hexagonal Mo5N8W3 (space group P-6m2, no. 187) by PET-OMAD-S (machine-learned potential) -> E_form -0.5 eV atom⁻¹
orthorhombic B2Ga2W (space group Imm2, no. 44), (100) in-plane biaxial strain of -2.4% by LDA -> theoretical energy band gap 0.0 eV
BaNiV2O7 (space group Pmmn) by PBE+U -> maximum spin magnetic moment on a single atom 1.790 Bohr magnetons
rhombohedral AlGaO3 (space group R3m, no. 160) by PBE+D3(BJ) -> theoretical direct band gap 1.943 eV; vs measured: AlGaO3 (alloy, R-3c): band gap = 6.45 eV (film, XPS energy-loss onset)
monoclinic Ag2Au3In2Sb3 (space group Pm, no. 6) by PBEsol -> volume per atom 22 A^3/atom
orthorhombic Ag4AlGa7 (space group Amm2, no. 38) by PET-OMat-S (machine-learned potential) -> G_Hill 9.34 GPa, VRH-averaged elastic modulus E 26.71 GPa
SiSI2 (space group C2/m), -1.5% uniaxial strain along [010] by rVV10 -> N(E) within ~0.2 eV of EF 0.404 states/eV per atom, strain energy 1.177 meV/atom, σ (uniaxial, tension positive) -0.880 GPa
monoclinic GeHfO7Sc2 (space group Cm, no. 8) by r²SCAN -> average nearest-neighbor distance at the 4-coordinate Hf site 1.955 Å
orthorhombic CoCuInSb (space group Pmn2_1, no. 31), (001) in-plane biaxial strain of -1.2% by PET-OMat-S (machine-learned potential) -> volume per atom 18 A^3/atom
LiAg3O2 (space group R-3m) by PBE -> E_form -0.5 eV atom⁻¹
hcp Cu, (0001) in-plane biaxial strain of +1.6% by PBE+D3(BJ) -> N(E) within ~0.2 eV of EF 0.321 states/eV per atom, average Fermi velocity 9.937 10⁵ m/s, strain energy 4.935 meV/atom
rhombohedral N5Nb3Zr2 (space group R-3m, no. 166), at a pressure of 1.5 GPa by r²SCAN (remark: doubtful) -> N(E) within ~0.2 eV of EF 0.444 states/eV per atom
orthorhombic MoNbO5 (space group Amm2, no. 38), (001) in-plane biaxial strain of -1.5% by PBEsol -> largest Nb–ligand distance in the first coordination shell 2.003 Å, strain along the (001) plane normal 1.616 %
cubic CoNi2 (space group Fm-3m, no. 225) by PBEsol -> volume per atom 12 A^3/atom
orthorhombic O4TiW (space group Cmmm, no. 65) by r²SCAN+rVV10 -> N(E) within ~0.2 eV of EF 0.612 states/eV per atom
hexagonal GeNa6O (space group P-6m2, no. 187) by SevenNet-l3i5 (machine-learned potential) -> volume per atom 22 A^3/atom